Simulation summary

DFT (PBE) gives BaTiO3 in Amm2 (-1% biaxial strain in the (001) plane) a volume of 13.4 Å³/atom. In the lab, unstrained BaTiO3 (Amm2) shows a volume of 12.85 Å³/atom (diffraction).
DFT (PBEsol) predicts that SrCaPI in P4/mmm has a volume of 30.0 Å³/atom.
DFT (PBE) gives orthorhombic PtAgSnSb in Pmn2₁, No. 31 a volume of 21.7 Å³/atom.
r2SCAN meta-GGA predicts that alpha-elemental boron has a volume of 7.2 Å³/atom. When B (R-3m) is measured, the volume is 7.32 Å³/atom (diffraction).
PET-OMat-S (machine-learned potential) predicts that wurtzite zinc monosulfide in P6₃mc, No. 186 (under biaxial strain of +1% in the (10-10) plane) has a volume of 20.5 Å³/atom. As measured, unstrained ZnS (P63mc) has a volume of 19.81 Å³/atom (diffraction).
PBE+U predicts that tetragonal SrCo₂B₂O₆ in I-42m, No. 121 has a volume of 13.2 Å³/atom.
DFT (PBEsol) gives tetragonal GeSc₂S₄ in I-4m2, No. 119 a volume of 19.9 Å³/atom.
DFT-LDA gives orthorhombic dipotassium triselenide in Cmc2₁, No. 36 (under biaxial strain of -2% in the (010) plane) a volume of 26.8 Å³/atom. In the lab, unstrained K2Se3 (Cmc21) shows a volume of 30.89 Å³/atom (diffraction).
MACE-MPA-0 (machine-learned potential) gives RuTiS4 in Cmmm (at 2.5 GPa) a volume of 18.2 Å³/atom.
DFT (PBEsol) predicts that cubic strontium titanium trioxide in Pm-3m, No. 221 (+1% axial strain in the [111] direction) has a volume of 11.9 Å³/atom. Experiment gives unstrained SrTiO3 (Pm-3m) a volume of 11.91 Å³/atom (diffraction).
DFT (PBEsol) gives Rb2NaSbCl6 in Fm-3m a volume of 30.0 Å³/atom.
PET-OMat-S (machine-learned potential) predicts that monoclinic PdPtCo₂O₄ in C2/m, No. 12 (+1% axial strain in the [001] direction) has a volume of 10.6 Å³/atom.
CHGNet 0.3.0 (machine-learned potential) predicts that monoclinic Ti₂VCN₂ in C2/m, No. 12 (under biaxial strain of -0.5% in the (100) plane) has a volume of 9.4 Å³/atom.
DFT-LDA gives hexagonal MnZn₃ in P-6m2, No. 187 (remark: not the ground state; doubtful) a volume of 12.1 Å³/atom. In the lab, MnZn3 (Pm-3m) shows a volume of 14.38 Å³/atom (diffraction).
PET-OMat-S+D3(BJ) (machine-learned potential) predicts that trigonal elemental selenium in P3₁21, No. 152 (under biaxial strain of +2.4% in the (0001) plane) has a volume of 26.1 Å³/atom. In the lab, unstrained Se (P3121) shows a volume of 27.26 Å³/atom (diffraction).
DFT (PBE) gives monoclinic Pd₃Cd₄ in C2/m, No. 12 a volume of 21.1 Å³/atom.
DFT (PBEsol) gives rhombohedral Al₆InN₇ in R-3m, No. 166 a volume of 8.9 Å³/atom.
r2SCAN meta-GGA gives trigonal ordered Sn₀.₄₃₇₅Ge₀.₁₂₅Si₀.₄₃₇₅ in P3m1, No. 156 (external pressure of 3 GPa) a volume of 25.3 Å³/atom.
DFT (PBE) gives trigonal Dy₂Fe₅Ge₈ in P-3m1, No. 164 a volume of 15.7 Å³/atom.
r2SCAN meta-GGA predicts that Sr2RuTaO6 in P4/mmm has a volume of 12.8 Å³/atom.
CHGNet 0.3.0 (machine-learned potential) gives hexagonal Ti₉Nb in P-6m2, No. 187 a volume of 17.5 Å³/atom.
PET-MAD-S 1.6 (machine-learned potential) predicts that cubic YPb₃ in Pm-3m, No. 221 has a volume of 28.8 Å³/atom. When it is measured, the volume is 28.05 Å³/atom (diffraction).
MACE-MPA-0 (machine-learned potential) predicts that orthorhombic ordered Ge₀.₈₇₅Si₀.₁₂₅ in Amm2, No. 38 has a volume of 22.9 Å³/atom.
rev-vdW-DF2 gives h-BN in P63/mmc (-0.5% biaxial strain in the (0001) plane) a volume of 8.8 Å³/atom. Experimentally, unstrained BN (P63/mmc) has a volume of 9.04 Å³/atom (diffraction).
MACE-MPA-0 (machine-learned potential) gives rocksalt lead monotelluride a volume of 35.4 Å³/atom. Measurements on it find a volume of 33.36 Å³/atom (120 K, diffraction).
DFT (PBE) predicts that monoclinic Ni₂AuAg in C2/m, No. 12 (↑↓↑↓ spin stacking of (010) planes) has a volume of 14.5 Å³/atom.
PET-MAD-S 1.6 (machine-learned potential) gives monoclinic TaTiAl₆ in C2/m, No. 12 a volume of 15.6 Å³/atom.
MACE-MPA-0 (machine-learned potential) predicts that cubic SnPbO₃ in Pm-3m, No. 221 has a volume of 15.5 Å³/atom. In the lab, SnPbO3 (Fd-3m) shows a volume of 15.39 Å³/atom (diffraction).
PET-OMAD-S (machine-learned potential) predicts that ZrPbSi2O8 in Pmmm (at 7.5 GPa) has a volume of 10.5 Å³/atom.
PW91 predicts that cubic chromium disilicide in Fm-3m, No. 225 has a volume of 15.2 Å³/atom. As measured, CrSi2 (P6422) has a volume of 12.02 Å³/atom (diffraction).
r²SCAN+D3(BJ) predicts that hexagonal cadmium(II) telluride has a volume of 34.3 Å³/atom. Experimentally, CdTe (F-43m) has a volume of 34.01 Å³/atom (diffraction).
SevenNet-0 (machine-learned potential) gives TlGaAlSb3 in Imm2 a volume of 33.1 Å³/atom.